Simulation summary

| formula | symmetry | case | functional | remark | result | expt. |
|---|---|---|---|---|---|---|
| rhombohedral Sc2SnP | R-3m, #166 | - | hybrid DFT (HSE06) | - | computed band gap 0.00 eV | - |
| trigonal Pt3CuAl2 | P3m1, #156 | +3.6% biaxial strain in the (0001) plane | PET-MAD-S 1.6 (machine-learned potential) | - | lowest optical phonon at the zone centre (negative if imaginary) 43.93 cm⁻¹ | - |
| trigonal AgCuAl | P-3m1, #164 | on the lattice of PtCuAl | DFT (r2SCAN) | - | resistivity times mean free path, ρλ (along c) 11.89 10⁻¹⁶ Ω m² | - |
| rhombohedral HfTiNbSe6 | R3, #146 | - | r2SCAN+D3(BJ) | - | computed band gap 0.00 eV | - |
| trigonal TaTi2C2N | P3m1, #156 | - | DFT (r2SCAN) | - | volume 10.3 Å³/atom | - |
| orthorhombic CaZn4Se4Te | Imm2, #44 | +3% shear strain between [100] and [010] | PET-OMat-S (machine-learned potential) | - | energy relative to the unstrained cell 0.888 meV/atom; shear stress 0.334 GPa | - |
| monoclinic K3LaY2Te6 | C2/m, #12 | - | PET-OMAD-S (machine-learned potential) | - | energy of formation -1.37 eV/atom | - |
| orthorhombic Zr3Co | Cmcm, #63 | +0.75% shear strain between [010] and [001] | DFT-PBEsol | without LO-TO splitting | top optical phonon 220 cm-1 | - |
| tetragonal CeCoGe3 | I4mm, #107 | - | r2SCAN+SOC | - | volume 17.8 Å³/atom | volume 18.34 Å³/atom (diffraction) |
| rhombohedral Zr2W2C3 | R-3m, #166 | - | hybrid DFT (HSE06) | - | energy of formation -0.56 eV/atom | - |
| hexagonal CdSe | P63/mmc, #194 | - | DFT (LDA) | - | density of states within about 0.2 eV of the Fermi level 0.077 states/eV per atom | - |
| Ga3BN3P | P3m1 | - | SCAN | - | computed smallest direct gap 0.672 eV | - |
| tetragonal Au2HgSnTe4 | I-42m, #121 | - | DFT (r2SCAN) | - | density 7.620 g/cm³; mean distance to the nearest neighbour 2.758 Å; lattice constant a 6.470 Å; lattice constant c 12.74 Å; mean distance from the Sn site to its 4 nearest neighbours 2.826 Å | - |
| rhombohedral Zn5S2Se3 | R3m, #160 | - | hybrid DFT (HSE06) | - | computed band gap 2.52 eV | ZnS0.4Se0.6 (alloy, F-43m): band gap 2.83 eV (film, optical transmittance) |
| orthorhombic PtBiTe | Pmn21, #31 | +0.8% uniaxial strain along [001] | MVS | - | density of states within about 0.2 eV of the Fermi level 0.527 states/eV per atom | - |
| Zr3TiO8 | P-43m | +0.8% biaxial strain in the (001) plane | HSEsol | - | computed smallest direct gap 5.061 eV | - |
| Cd2Zn3SSe4 | R3m | - | PET-OMat-S+D3(BJ) (machine-learned potential) | - | volume 24.3 Å³/atom | - |
| tetragonal CaNi2P2 | I4/mmm, #139 | - | DFT-PBEsol | without LO-TO splitting | top optical phonon 381 cm-1 | - |
| tetragonal NiAg2In | I4/mmm, #139 | - | MACE-MPA-0 (machine-learned potential) | - | volume 16.9 Å³/atom | - |
| rhombohedral MgZnSe2 | R3m, #160 | - | DFT-PBEsol | - | elastic Debye temperature 249.3 K | - |
| orthorhombic MgZn2Te3 | Cmc21, #36 | - | CAM-B3LYP | - | lowest optical phonon at the zone centre (negative if imaginary) 47.70 cm⁻¹ | - |
| monoclinic BaSrMgP2 | Cm, #8 | - | DFT (LDA) | doubtful: it includes the strain energy of another functional's geometry | energy of formation -1.06 eV/atom | - |
| CuAl2-type Ta2Ni | - | - | AM05 | - | density of states within about 0.2 eV of the Fermi level 1.000 states/eV per atom | - |
| Li6InSn | P-6m2 | - | HSE12s | - | density of states within about 0.2 eV of the Fermi level 0.364 states/eV per atom | - |
| hexagonal KLaO2 | P63/mmc, #194 | - | DFT (LDA) | - | computed smallest direct gap 3.729 eV | - |
| YAuO2 | R-3m | - | DFT (r2SCAN) | - | volume 16.5 Å³/atom | - |
| tetragonal ZrV5W2 | I4/mmm, #139 | - | PET-MAD-S 1.6 (machine-learned potential) | - | bulk modulus 170 GPa | - |
| tetragonal NiZn4Cu2 | I4/mmm, #139 | - | vdW-DF-cx | doubtful: it includes the strain energy of another functional's geometry | energy of formation -0.03 eV/atom | - |
| tetragonal AgCu2InS4 | I-42m, #121 | - | DFT (r2SCAN) | - | volume 20.5 Å³/atom | - |
| CaSn2Sb | P4/mmm | - | LAK | - | density of states within about 0.2 eV of the Fermi level 0.471 states/eV per atom | - |
| trigonal Hf2SnS2Se4 | P3m1, #156 | +1.5% biaxial strain in the (0001) plane | optB86b-vdW | - | energy relative to the unstrained cell 4.573 meV/atom; mean in-plane stress, positive in tension 2.015 GPa | - |
| tetragonal YZrTaO6 | P42nm, #102 | - | DFT (r2SCAN) | - | hole mass (harmonic mean over directions) 2.294 m_e | - |